Calculated properties

tetragonal Hf2ZrNi4Sb4 (I-42m), neutral point defect Sb_Hf, 33-atom host supercell; DFT-HSE06; calculated widest gap near the Fermi level: 0.451 eV; calculated gap between filled and empty levels: 0.000 eV
orthorhombic BeCd2O3 (Cmc2_1); DD-RSH-CAM; calculated widest gap near the Fermi level: 3.292 eV; calculated gap between filled and empty levels: 3.292 eV
HfZrS4 (C2/c); HSE06+D3(BJ); calculated widest gap near the Fermi level: 1.735 eV; calculated gap between filled and empty levels: 1.735 eV
rock-salt LiF, neutral point defect Li_i, 32-atom host supercell; mBJ; calculated widest gap near the Fermi level: 7.133 eV; calculated gap between filled and empty levels: 5.231 eV; vs experiment: undoped LiF (Fm-3m): band gap 14.2 eV